crystal; symmetry; system; method; remark; result; observed
Sr3Al3Ge2TaO14; P321; -; SevenNet-0+D3(BJ) (machine-learned potential); -; enthalpy of formation -2.85 eV atom⁻¹; -
Co5Ir; P-62m; shear strain of +2.4% between the [1-100] and [0001] directions; HSE; doubtful: the cell isn't fully relaxed; "N(E) within ~0.2 eV of E_F 0.389 states/eV per atom; spin polarization near E_F -35.07 %; highest spin magnetic moment among all atomic sites 2.180 μB; ΔE vs. the undeformed cell -5.134 meV atom⁻¹; stress in shear 0.545 GPa"; -
In2CuNaSe4; Fmm2; -; SCAN; -; "strong-absorption onset (α = 10 μm⁻¹) 1.677 eV; R at 589 nm 23.19 %; 589 nm refractive index 2.616; extinction coefficient at 589 nm 0.740; 193 nm refractive index 2.259; extinction coefficient at 193 nm 1.705"; -
Fe3YPb2O8; P4/mmm; -; PET-OMat-S (machine-learned potential); -; V/N 13.1 Å^3/atom; -
Li4Rb3KTe4; I4mm; -; LDA; -; theoretical VBM–CBM gap 2.37 eV; -
SrMoS4; I41/amd; +4.5% biaxial strain in the (001) plane; HSE; -; V/N 31.5 Å^3/atom; -
ZrTaCr2C4; P2/m; -; MACE-MPA-0 (machine-learned potential); not the ground state; bulk elastic modulus 270 GPa; -
indium digermanate (In2Ge2O7); Fd-3m; uniaxial strain ε = -1.2% along [110]; HSE; -; V/N 10.4 Å^3/atom; unstrained In2Ge2O7 (C2/m): volume 12.54 Å³/atom (diffraction)
GaRuMg; Cmcm; -; PET-OMat-S (machine-learned potential); -; V/N 16.2 Å^3/atom; -
Cd2UP2O10; C2/m; -; GGA-PBEsol; -; Θ_D (elastic) 356.2 K; -
Sn4Si3Ge; P3m1; biaxially strained by -1.5% in the (0001) plane; HSE; -; V/N 26.7 Å^3/atom; -
magnesium boronitride (Mg3BN3); P4/mmm; biaxially strained by +1.5% in the (100) plane; SOGGA11; -; V/N 11.0 Å^3/atom; unstrained Mg3BN3 (P63/mmc): volume 12.46 Å³/atom (diffraction)
Al5Co3PtIr; P4mm; -; HSE; -; theoretical VBM–CBM gap 0.00 eV; -
In6NSb2PAs2; Cm; biaxially strained by -1.2% in the (001) plane; HSE; -; "ΔE vs. the undeformed cell 2.451 meV atom⁻¹; avg. in-plane stress (+ = tension) -1.159 GPa"; -
NaNCO; R3m; -; AFQMC; -; cohesion energy 5.084 eV atom⁻¹; -
CdMg2S2Te; Cmc21; biaxially strained by +4.5% in the (001) plane; r²SCAN; doubtful; directionally averaged hole effective mass (harmonic mean) 1.181 mₑ; -